moissanite-6H (SiC): theory against experiment

Lattice constant c. Calculations give 15.08 Å with PBE+D3(BJ), 15.19 Å with DFT-PBE, 15.1 Å with DFT-r2SCAN, 15.12 Å with DFT-PBEsol, 15.16 Å with rev-vdW-DF2, 15.07 Å with DFT-HSE06 and 15.24 Å with rVV10. In the lab it is 15.102 Å (6H, X-ray diffraction), 15.127 Å (6H hexagonal, 300 K, synchrotron powder XRD), 15.092 Å (6H) and 15.17 Å (6H, 298 K).

C33. Calculations give 524.1 GPa with PET-OMAD-S (machine-learned potential), 579.1 GPa with DFT-HSE06, 545.4 GPa with DFT-PBEsol, 531.5 GPa with PET-OMat-S (machine-learned potential), 575.5 GPa with DFT-r2SCAN, 540.9 GPa with PBE+D3, 532 GPa with DFT-PBE, 450.3 GPa with GFN1-xTB (tight binding), 540.5 GPa with MACE-MPA-0 (machine-learned potential), 530.8 GPa with revPBE and 544.1 GPa with Tersoff (force field). Experiment gives 565 GPa (6H, single crystal) and 553 GPa (6-layer polytype, single crystal, 300 K).

C13. Calculations give 57.58 GPa with DFT-PBEsol, 62 GPa with MACE-MPA-0 (machine-learned potential), 48.58 GPa with revPBE, 58.14 GPa with DFT-HSE06, 51.5 GPa with PET-OMat-S (machine-learned potential), 84.57 GPa with GFN1-xTB (tight binding), 56.26 GPa with PBE+D3, 64.47 GPa with Tersoff (force field), 56.67 GPa with PET-OMAD-S (machine-learned potential), 51.7 GPa with DFT-r2SCAN and 52 GPa with DFT-PBE. Measurements give 52 GPa (6H) and 50 GPa (6H, single crystal).

C11. Calculations give 494.2 GPa with DFT-PBEsol, 483.7 GPa with DFT-PBE, 526.3 GPa with DFT-HSE06, 399.1 GPa with GFN1-xTB (tight binding), 480.5 GPa with PET-OMat-S (machine-learned potential), 485 GPa with Tersoff (force field), 481.7 GPa with revPBE, 450.3 GPa with MACE-MPA-0 (machine-learned potential), 468.9 GPa with PET-OMAD-S (machine-learned potential), 492.9 GPa with PBE+D3 and 523.2 GPa with DFT-r2SCAN. Experiment gives 502 GPa (6H, single crystal), 500 GPa (6H, single crystal, 298 K, mixed polytype specimen, predominantly 6H) and 501 GPa (6H).

Young's modulus. Calculations give 469 GPa with DFT-r2SCAN, 429.3 GPa with PET-OMat-S (machine-learned potential), 431.6 GPa with DFT-PBE, 432.2 GPa with revPBE, 436.8 GPa with DFT-PBEsol, 437.8 GPa with PBE+D3, 430 GPa with Tersoff (force field), 388.6 GPa with MACE-MPA-0 (machine-learned potential), 413.6 GPa with PET-OMAD-S (machine-learned potential), 468.9 GPa with DFT-HSE06, 333.2 GPa with GFN1-xTB (tight binding) and 435.8 GPa with rev-vdW-DF2. In the lab it is 410 GPa (α (mainly 6H), ceramic, 99.3% dense, sintered with 3700 ppm B, minor graphite), 450 GPa (6H, approximate value), 401 GPa (6H, ceramic, sintered with 0.6 wt% B and 2 wt% C, 1.9% porosity, 96% 6H, flexure with strain gages) and 470 GPa (6H, single crystal, 298 K, indentation on basal plane; platelets with minor 4H, indentation elastic recovery).

Lattice constant a. Calculations give 3.072 Å with DFT-HSE06, 3.095 Å with DFT-PBE, 3.09 Å with rev-vdW-DF2, 3.078 Å with DFT-r2SCAN, 3.105 Å with rVV10, 3.08 Å with DFT-PBEsol and 3.073 Å with PBE+D3(BJ). Experiment gives 3.08 Å (6H, 300 K).